Simulation summary

crystal; space group; method; V/N [Å³ per atom]; observed
Pd2Te2SeS; Pm, no. 6; PET-OMat-S (machine-learned potential); 22.0; -
HfNb3V2N6; P3m1, no. 156; PET-OMAD-S (machine-learned potential); 9.9; -
Sc3S2; R-3m; r2SCAN meta-GGA; 19.6; -
RuCo3Al4; P4/mmm, no. 123; r2SCAN meta-GGA; 11.8; -
Sc2InAlN4; P2/m, no. 10; DFT-LDA; 10.6; -
Ni2ZnGe; Fm-3m, no. 225; r2SCAN meta-GGA; 11.8; -
TiNbMoPt; F-43m, no. 216; SCAN; 15.9; -
Ga3AlP2Sb2; R3m, no. 160; r2SCAN+SOC; 24.6; -
A-type Y2O3; P-3m1, no. 164; DFT (PBEsol); 13.3; Y2O3 (Ia-3): volume = 14.90 Å³/atom (295 K, diffraction)
TaCu2Al; P4/mmm, no. 123; r2SCAN meta-GGA; 13.7; -
Nb2Ru3; I4/mmm, no. 139; r2SCAN meta-GGA; 15.6; -
Zn3Ge3P3SbAs2; Cm, no. 8; HSE06 hybrid DFT; 22.5; -